Simulation summary

LaNiAl (P-62m), +2.4% biaxial strain in the (0001) plane, other dimensions held; r²SCAN; mean nearest-neighbor separation: 2.806 Å; shortest La–neighbor distance in the first coordination shell: 2.994 Å; longest La–X distance (X = first-shell neighbor): 3.773 Å
tetragonal Cu2MnSe4Si (No. 121); PBEsol; atomic volume: 21.0 A^3/atom
monoclinic MgO4Sr (No. 5); MACE-MPA-0 (machine-learned potential); enthalpy of formation: -1.82 eV/atom
rhombohedral BiCa2IrO6 (No. 148); HSE06 (remark: doubtful: the run may have ended in a false, metastable or unconverged electronic or spin state); calculated minimum vertical band gap: 0.866 eV; Voigt–Reuss–Hill shear modulus: 56.52 GPa; Young's modulus E in the Hill approximation: 148.5 GPa
GaBiS2 (R-3m); MACE-MPA-0 (machine-learned potential); enthalpy of formation: -0.30 eV/atom
rhombohedral As5BGa3In (No. 160), external pressure of 8 GPa; mBEEF; mean density of states in a window of roughly ±0.2 eV centred on EF: 0.024 states/eV per atom
davemaoite (monocalcium silicate) (No. 221); MACE-MPA-0 (machine-learned potential); Voigt–Reuss–Hill shear modulus: 169.8 GPa; Young's modulus E in the Hill approximation: 406.9 GPa; elastic stiffness c11: 369.2 GPa; elastic stiffness c12: 152.3 GPa; elastic stiffness c44: 229.4 GPa; Voigt-Reuss-Hill Poisson ratio ν_VRH: 0.198
21H-SiC (P3m1), +1.5% biaxial strain in the (0001) plane; PBEsol; E_strain: 8.362 meV per atom; average in-plane stress (tensile positive): 8.396 GPa
BaCdAsF (P4/nmm); r²SCAN (remark: without LO-TO splitting); top zone-centre optical mode: 257 cm-1
tetragonal Al5CuNiPt (No. 99); PBEsol; enthalpy of formation: -0.45 eV/atom
monoclinic FN5Y6 (No. 12), (001)-plane biaxial strain: +2%; PBEsol; atomic volume: 14.7 A^3/atom
tetragonal NpSSb (No. 129); HSE06 (remark: doubtful; without LO-TO splitting); top zone-centre optical mode: 246 cm-1
triclinic AsGePSnZn (No. 1); PET-MAD-S 1.6 (machine-learned potential) (remark: without LO-TO splitting); top zone-centre optical mode: 334 cm-1
L12 GeNi3; r²SCAN; mean density of states in a window of roughly ±0.4 eV centred on EF: 0.642 states/eV per atom
triclinic C6H12N2S4 (No. 2), external pressure of 1 GPa; HISS; calculated E_gap: 1.41 eV
trigonal CoCuPd2Sn4 (No. 156), constrained to the CoAu2CuSn4 lattice; MVS; calculated E_gap: 0.00 eV
V7AlN2 (Fm-3m); BEEF-vdW; longitudinal wave velocity of the polycrystalline aggregate: 7.527 km/s; vt (polycrystal): 3.704 km/s; elastic-constant Debye temperature TD: 537.6 K
tetragonal F5In2Pd (No. 123); SevenNet-l3i5 (machine-learned potential); atomic volume: 18.7 A^3/atom
cubic Be4GeRu (No. 216); PBEsol+DMFT; largest long-lived d-shell local moment in the paramagnetic state: 0.000 Bohr magnetons; largest instantaneous d-shell magnetic moment: 1.314 Bohr magnetons; quasiparticle mass enhancement factor m*/mb: 1.021
Ga2S3 (Cm), +0.8% uniaxial strain along [001]; r²SCAN; calculated E_gap: 1.92 eV [experiment: unstrained Ga2S3 (Cc): band gap 3.2 eV]
orthorhombic Al4IrNi2Pt (No. 38); r²SCAN; enthalpy of formation: -0.85 eV/atom
rhombohedral mercury monoxide (No. 160); PET-OMat-S (machine-learned potential); atomic volume: 18.6 A^3/atom [experiment: HgO (Imm2): volume 16.13 Å³/atom (diffraction)]
orthorhombic Bi9Cd4Sr9 (No. 55), (010)-plane biaxial strain: -1%; PBEsol; calculated E_gap: 0.00 eV
tetragonal CLaRu2Zn2 (No. 123); PBEsol; enthalpy of formation: -0.29 eV/atom